Simulation summary

Ge3Te4 [C2/m, #12], temperature: 300, mass of: Ge, mass: 145.0 / Boltzmann equation in r2SCAN+rVV10, with Ge's mass set to 145 / mean phonon Γ/ω at room temperature (r2SCAN BTE, atomic mass of one species altered): 3.29 % / wave-like tunneling fraction of the lattice thermal conductivity at room temperature from the Boltzmann transport equation in r2SCAN with the mass of one element altered: 5.61 % / r2SCAN BTE 4ph share of heat-carrying phonon scattering at room temperature with mass substitution on one element: 11.3 % / phonon MFP at 50% κL accumulation at room temperature from the r2SCAN BTE with the atomic mass of one element modified: 19.4 nm
AgSnF6 [P-1, #2] / GGA-PBEsol / volume: 15.2 Å3/atom [observed: volume = 14.73 Å³/atom (diffraction)]
TiSn3O8 [Cmmm, #65] / r²SCAN / compression modulus: 214 GPa
Pb2Mn2CrO9 [P-1, #2] / Boltzmann equation in r2SCAN+U (remark: without scattering by spins) / lattice thermal conductivity anisotropy κ_max/κ_min at room temperature (r2SCAN+U): 6.85 / lattice thermal conductivity along the least conductive direction at room temperature (r2SCAN+U): 0.38 W/(m·K) / directionally averaged κL at room temperature (BTE, r2SCAN+U): 1.48 W/(m·K)
Bi4Ru6O19 [P1, #1] / r²SCAN / maximum atomic magnetic moment μ_max: 0.92 Bohr magnetons / volume magnetization μ0M: 0.00 T
InSn2Te3 [P-3m1] / G0W0 from r2SCAN / reduction in band dispersion at EF by G₀W₀ corrections to r²SCAN: -2 % / width of the occupied bands in r²SCAN-based single-shot GW: 8.04 eV / quasiparticle renormalization factor Z at EF from G₀W₀ on top of r²SCAN: 0.752
Pb2La4I3 [P-3m1] / r²SCAN / twice the first moment of the Eliashberg function α²F(ω): 28.6 meV² / α²F-weighted log-average phonon energy from r2SCAN: 8.9 meV
BaSeF [Cmce, #64] / r²SCAN / compression modulus: 48 GPa
ordered ZnTe0.25Se0.75 [P-43m, #215], start: HSE06 / G0W0 from HSE06 (with r2SCAN's spin-orbit coupling added) / smallest direct quasiparticle gap from G0W0 on top of HSE06, including SOC: 2.42 eV / excess of the smallest direct quasiparticle bandgap over the fundamental one in one-shot GW from HSE06, with spin–orbit interaction: 0.00 eV
CuS2 [Pnnm, #58] / r²SCAN / volume: 16.4 Å3/atom [observed: CuS2 (P21): volume = 15.46 Å³/atom (293 K, diffraction)]
La2SiP [C2/m, #12] / r²SCAN / magnetic moment: 0.00 Bohr magnetons per atom
Sc4GeTe3 [R-3m], (01-18) surface / r2SCAN+rVV10 / surface energy per unit area: 0.69 J m-2
LiSn4Se8 [F-43m, #216] / r²SCAN / heat of formation: -0.54 eV per atom
(11-20)-oriented EuGe2-type BaSi2 surface / r²SCAN / work function φ: 2.93 eV
MgAuZn [Pnma, #62] / r²SCAN / calculated Eg: 0.00 eV
InVO4-I / r²SCAN / magnetic moment: 0.00 Bohr magnetons per atom